First-principles data

formula & symmetry & system & functional & result & experiment \\
\hline
Y2GeS & I-42d, tetragonal & - & r²SCAN & conduction-band effective mass 2.11 m_e & - \\
ZrV2 & I4/mmm, tetragonal & - & SCAN+rVV10 & cell volume per atom 16 Å3/atom & ZrV2 (Fd-3m): volume 17.01 Å³/atom (diffraction) \\
Hg3Te2Cl2 & I2_13, cubic & - & PBEsol+D3 & formation energy per atom -0.6 eV/atom & - \\
beta1-Cu3Al & - & +0.75% uniaxial strain along [111] & HSE & calculated bandgap 0.0 eV & - \\